Calculations on Al2B3N5 in C2 with DFT-PBEsol yield a lattice parameter a of 8.593 Å, a lattice parameter b of 3.960 Å, a unit-cell parameter c of 6.078 Å, a mass per unit volume of 3.445 g/cm^3, a mean nearest-neighbour distance of 1.641 Å and a conventional unit cell angle β of 133.2 °.

Calculations on a film, in (001) orientation, of hafnium dioxide (~10 Å thick) with DFT-r2SCAN yield a computed minimum direct band gap of 4.208 eV.

Calculations on Ta in Im-3m with DFT-r2SCAN yield a cell volume per atom of 18.1 Å³ per atom. As measured, it has a volume of 18.06 Å³/atom (diffraction).

Calculations on a film, in (100) orientation, of Co1 Ni1 Si4 (slab thickness ca. 8 Å, Miller indices {110} referred to the underlying cubic lattice) with DFT-PBEsol yield a computed band-gap energy of 0.00 eV.

With DFT-PBEsol, we obtain for a Sb-on-Mg substitution (9-fold site) in As2 Li2 Mg3 Se1 in No. 123 (8.33% Sb-doped) a lattice parameter a of 3.877 Å, a unit-cell parameter c of 9.976 Å, a doped-site bond distance d_avg, averaged over the 9 nearest neighbours of 2.833 Å and a change in cell volume per atom of 1.685 %.

Calculations on a neutral Al-on-Ga antisite (4-fold site) in Ga2AlN2As in P3m1 (24-atom cell) with DFT-PBEsol yield a largest displacement of a host atom of 0.043 Å.

Calculations on Fe2 Hf1 O6 Zn1 in No. 146 with DFT-PBE yield a lattice parameter a of 5.208 Å and a unit-cell parameter c of 14.06 Å.

With DFT (LDA), we obtain for ordered Sn₀.₁₂₅Si₀.₈₇₅ in No. 115 a computed E_LUMO − E_HOMO of 0.166 eV.